We ran r2SCAN meta-GGA on rhombohedral C2N3V3W2 (space group R3m, No. 160) and found that its crystallographic density D_x is 10.31 g/cc, its average nearest-neighbour interatomic distance is 2.081 angstrom, its unit-cell parameter a is 2.941 angstrom, its c is 37.84 angstrom and its mean distance between the tungsten site and the 6 closest atoms is 2.185 angstrom.

When C12H16Cl4N2O6Pt (space group P-1) (at 2 GPa) is calculated with HSE06+D3(BJ), the average volume per atom is 10 Å3/atom. Experimentally, C12H16Cl4N2O6Pt (P-1) at ambient pressure has a volume of 11.36 Å³/atom (173 K, diffraction).

When tetragonal MnPb4Se2Te3 (space group I4mm, No. 107) (+1.2% equibiaxial strain in (001)) is calculated with r2SCAN meta-GGA (remark: not the ground state), the net magnetization is 0.5 Bohr magnetons per atom.

When Ge6O (space group P-31m) is calculated with DFT (PBEsol) (remark: doubtful), the density of states within about 0.2 eV of the Fermi energy is 0.474 states/eV per atom.

We ran r2SCAN meta-GGA on AlB4Sb3P2 (space group Fmm2) (remark: doubtful: it includes the strain energy of another functional's geometry) and found that its formation energy is 0.6 eV/atom.

When orthorhombic CoGdPbSi2 (space group Aem2, No. 39) (pressure: 10 GPa) is calculated with DFT (PBEsol), the density of states within about 0.2 eV of the Fermi energy is 0.407 states/eV per atom, the spin polarization P close to the Fermi level is -8.58 % and the maximum site-projected spin moment is 6.901 Bohr magnetons.

We ran DFT (PBEsol) on rhombohedral Se3Y2 (space group R-3, No. 148) and found that its average electron effective mass is 0.75 m₀.

When tetragonal AgAu5Sb (space group P4/mmm, No. 123) is calculated with DFT (PBEsol), the density of states within about 0.2 eV of the Fermi energy is 0.424 states/eV per atom.

When orthorhombic Co6Fe5In (space group Immm, No. 71) (+0.8% equibiaxial strain in (001)) is calculated with HSE06 hybrid DFT, the density of states within about 0.4 eV of the Fermi energy is 0.160 states/eV per atom, the spin polarization P close to the Fermi level is 42.92 % and the maximum site-projected spin moment is 3.265 Bohr magnetons.

We ran OFR2 on trigonal CrN3VZr (space group P3m1, No. 156) (+0.75% equibiaxial strain in (0001)) (remark: doubtful) and found that its density of states within about 0.2 eV of the Fermi energy is 0.574 states/eV per atom, its spin polarization P close to the Fermi level is -34.37 % and its maximum site-projected spin moment is 2.440 Bohr magnetons.

We ran DFT (PBEsol) on BaScCuSe3 (space group Cmcm) (+3% uniaxial strain along [100]) and found that its computed electronic band gap is 0.6 eV.

When orthorhombic C2H2N2S2 (space group Pbca, No. 61) (pressure: 3 GPa) is calculated with HSE06+D3(BJ) (remark: doubtful: the cells may differ in a second way, such as a distortion that only some of them made, so their differences needn't come from the stated change; without LO-TO splitting), the highest optical phonon frequency at Γ is 3237 cm^-1.

When tetragonal Ba2GeHfO6 (space group P4/mmm, No. 123) is calculated with DFT-LDA (remark: doubtful), the hole effective mass (harmonic mean over directions) is 1.093 m₀.

When Ni6Pd2Sn3Sb (space group Pmm2) is calculated with MACE-MPA-0 (machine-learned potential), the average volume per atom is 17 Å3/atom.

When orthorhombic InN3ScY (space group Imm2, No. 44) (+1.5% [001] uniaxial strain) is calculated with PET-OMat-S (machine-learned potential), the average volume per atom is 13 Å3/atom.

We ran SevenNet-l3i5 (machine-learned potential) on rhombohedral BiMg2O6Y (space group R3, No. 146) and found that its arithmetic mean of the Voigt and Reuss shear moduli is 62.92 GPa, its Young's modulus (Voigt–Reuss–Hill average) is 160.9 GPa, its C11 is 217.3 GPa, its C12 is 95.88 GPa, its C13 is 73.73 GPa and its C33 is 180.1 GPa.

We ran HSE06 hybrid DFT on orthorhombic CrMo4Nb (space group Cmmm, No. 65) and found that its average volume per atom is 15 Å3/atom.

We ran PET-OMAD-S (machine-learned potential) on tetragonal HfPSc (space group P4/nmm, No. 129) (remark: without LO-TO splitting) and found that its highest optical phonon frequency at Γ is 326 cm^-1.

We ran r2SCAN meta-GGA on orthorhombic AlKO2 (-1.6% equibiaxial strain in (001)) and found that its total (electronic + ionic) dielectric constant is 7.

When monoclinic C22H12S2 (space group P2_1, No. 4) ([010], [100] shear strain component = +4.5%) is calculated with evGW0@r²SCAN (remark: doubtful: the cells may differ in a second way, such as a distortion that only some of them made, so their differences needn't come from the stated change), the computed electronic band gap is 3.0 eV.

When orthorhombic Ge3Pb5 (space group Fmm2, No. 42) is calculated with PET-MAD-S 1.6 (machine-learned potential), the arithmetic mean of the Voigt and Reuss shear moduli is 16.31 GPa, the Young's modulus (Voigt–Reuss–Hill average) is 43.33 GPa, the ν_H is 0.328, the aggregate compressional wave velocity V_P is 2.892 km/s, the polycrystalline shear wave velocity is 1.462 km/s and the Debye temperature from elastic wave velocities is 150.5 K.

We ran r2SCAN meta-GGA on tetragonal SeV3 (space group I-42m, No. 121) (fixed V3S cell) and found that its average nearest-neighbour interatomic distance is 2.361 angstrom and its mean distance between the selenium site and the 8 closest atoms is 2.394 angstrom.

We ran DFT-LDA on Al3SbO7 (space group R3m) and found that its computed electronic band gap is 2.1 eV.

When monoclinic SeTe (space group C2/m, No. 12) (+1% equibiaxial strain in (001)) is calculated with rev-vdW-DF2, the average volume per atom is 30 Å3/atom.